Formula	Symmetry	System	measured	Functional	Remark	Result
BaHg	Pm-3m	Zn_{Hg}, 1 in 16	-	DFT-PBE	-	DOS within ~0.4 eV of E_F 0.799 states/eV per atom
ordered Sc0.5Ga0.5N	Pmmn	(010) slab, 9.0 Å film	-	DFT-HSE06	-	calculated smallest valence-to-conduction band gap at the same k-point 3.121 eV
WC	Cmcm	(001) slab, 7.4 Å film	-	DFT-PBE	-	DOS within ~0.2 eV of E_F 0.571 states/eV per atom
ordered InP0.5Sb0.5	P3m1	neutral V_{In} (next to 1 P and 3 Sb), 36-atom cell	-	DFT (LDA)	doubtful	DOS within ~0.4 eV of E_F 0.200 states/eV per atom
Cu3AlIn2O6	C2/m	-	-	DFT-HSE06	-	calculated band-gap energy 2.10 eV
VNbO4	P-421m	(100) surface, 7.1 Å film	-	RPBE	-	net spin moment 0.33 Bohr magnetons per atom
Sn3ZnO4	P-1	-	-	DFT-HSE06	-	calculated largest spacing between adjacent energy levels near the Fermi level 1.555 eV; calculated highest occupied to lowest unoccupied eigenvalue gap 1.555 eV
NiAs	-	slab model of the (11-20) surface, about 7 Å thick	-	DFT-PBEsol	-	DOS within ~0.2 eV of E_F 0.645 states/eV per atom
clinopyroxene MgGeO3	-	-	-	DFT-PBE	-	hole effective mass m_h* harmonically averaged over directions 2.148 mₑ
Ge	-	-	-	DFT-HSE06	-	calculated band-gap energy 0.28 eV
Pd6Si2Ge	P-6	-	-	DFT-PBE	doubtful: it includes the strain energy of another functional's geometry	ΔE_mix vs. P31m Pd2Ge and P31m Pd2Si -14.78 meV atom⁻¹
CuPt-ordered GaAs0.5Sb0.5	R3m	(11-20) slab, 6.3 Å film	-	DFT-PBE	-	electron affinity χ 4.70 eV
Li3CaMnN3	R-3	Cu substituting for Ca, 1 in 4	undoped Li3CaMnN3 (R-3): band gap 1.19 eV (powder, diffuse reflectance)	DFT-r2SCAN	doubtful: the moment doesn't fit the electron count, so bands are partly filled on this k-mesh	calculated largest spacing between adjacent energy levels near the Fermi level 0.835 eV; calculated highest occupied to lowest unoccupied eigenvalue gap 0.000 eV
ZrCuSi2	P4/nmm	(100) slab, 5.5 Å film	-	DFT-PBEsol	-	work function φ 4.31 eV
h-MgO	P6_3/mmc	(10-10) slab, 15.2 Å film	bulk MgO (rock salt, Fm-3m): band gap 7.7 eV	rSCAN	-	calculated smallest valence-to-conduction band gap at the same k-point 3.620 eV
MgSn2O3	Cmc2_1	2D slab, 2 layers	-	r2SCAN+D3(BJ)	-	ionization potential (IP) 5.10 eV